Formula, Symmetry, Case, Functional, Remark, Result, lab value
rhombohedral MgSc2HfO6, R-3, -, DFT-LDA, doubtful: it includes the strain energy of another functional's geometry, formation energy -3.69 eV/atom, -
ZnSiSb2, I-42d, +0.5% biaxial strain in the (100) plane, DFT (PBEsol), -, calculated band gap 0.52 eV, -
trigonal BaMgPd2Ag2, P-3m1, -, HSE06 hybrid DFT, -, volume 23.3 Å³/atom, -
LaCuOS, Cmme, -, PBEsol+U, -, calculated band gap 1.74 eV, "LaCuOS (ZrCuSiAs type, P4/nmm): band gap 3.1 eV (direct)"
hexagonal ordered Mg2PtSn0.5Ge0.5, P-6m2, -, HSE12, -, calculated band gap 0.00 eV, -
orthorhombic manganese selenide, Pmc21, on the lattice of MnS, HSE06 hybrid DFT, -, net magnetic moment 0.00 μB/atom, -
cubic ordered CdS0.25Se0.75, P-43m, -, HSE06 hybrid DFT, -, calculated smallest direct gap 1.621 eV, -
Ru3As7P5, P1, -, DFT (PBEsol), -, volume 17.3 Å³/atom, -
CsRb2TaTe4, I-42m, -, DFT (PBEsol), -, formation energy -0.73 eV/atom, -
rhombohedral ordered Al0.5Sc0.25Ga0.25N, R3m, -, DFT (PBEsol), -, volume 9.3 Å³/atom, -
orthorhombic CoCuAl2, Pmc21, -, r²SCAN+rVV10, -, volume 12.2 Å³/atom, -
monoclinic silver carbonate, -, -0.75% biaxial strain in the (010) plane, DFT (PBEsol), -, lowest optical phonon at the zone centre (negative if imaginary) 18.24 cm⁻¹, -
monoclinic BaBi2O4, C2/m, at 6 GPa, r²SCAN+D3(BJ), without LO-TO splitting, highest zone-center phonon frequency 674 cm-1, -
tetragonal SrTiO3, I4/mcm, "+2% uniaxial strain along [100], other dimensions held", HSE06 hybrid DFT, -, calculated smallest direct gap 3.243 eV, "unstrained SrTiO3 (perovskite, I4/mcm): band gap 3.26 eV (single crystal, 3 K, optical absorption)"
tetragonal Li2GaBSe4, I-4, -, DFT (PBEsol), -, lowest optical phonon at the zone centre (negative if imaginary) 72.02 cm⁻¹; mean electronic relative permittivity 6.234; long-wavelength refractive index (mean over directions) 2.497; birefringence (extraordinary less ordinary index) 0.078, -
tetragonal Sr2RuN2, I4/mmm, -, DFT-LDA, -, volume 18.0 Å³/atom, -
chalcopyrite Ga0.5Al0.5N, -, +1.6% biaxial strain in the (100) plane, DFT (PBEsol), -, calculated smallest direct gap 2.668 eV, -
Li2TeIBr5, Cm, -2% uniaxial strain along [100], r²SCAN+D3(BJ), -, lowest optical phonon at the zone centre (negative if imaginary) 60.41 cm⁻¹, -
trigonal Cd2ZnSSe2, P3m1, -, r2SCAN meta-GGA, without LO-TO splitting, highest zone-center phonon frequency 305 cm-1, -
orthorhombic ordered Cs0.5Rb1.5Te0.75Se0.25, Fmm2, -, SevenNet-0 (machine-learned potential), -, shear modulus (Hill average) 4.48 GPa; Young's modulus (Hill average) 11.82 GPa; highest zone-centre vibration of the computed cell 72.48 cm⁻¹; energy of mixing from CsRb3Te2 and CsRb3Se2 in the P-4m2 structure 5.247 meV/atom; Poisson's ratio (Hill average) 0.319; longitudinal speed of sound in a polycrystal 2.276 km/s, -
rhombohedral NaRhSe2, R3m, -, HSEsol, -, calculated smallest direct gap 1.859 eV, -
trigonal Ti3SO5, P31m, -, DFT-LDA, -, volume 13.1 Å³/atom, -
monoclinic ordered Na2PtSTe0.5Se0.5, Cm, -, HSE06 hybrid DFT, -, calculated smallest direct gap 2.316 eV; hole mass (harmonic mean over directions) 0.868 m_e, -
trigonal Sr3Ag2Cu2P4, P-3m1, -, PET-OMat-S (machine-learned potential), -, formation energy -0.59 eV/atom, -